With DFT-r2SCAN, we obtain for Zr2N2S [P63/mmc] a calculated band gap of 0.90 eV. When Zr2N2S (P63/mmc) is measured, the optical gap is 2.9 eV (film, nanostructure, 99 nm, ellipsometry). Calculations on tetragonal YInSnMoS8 [I-4m2, tetragonal] with DFT-PBEsol yield a V/N of 24.7 Å^3/atom.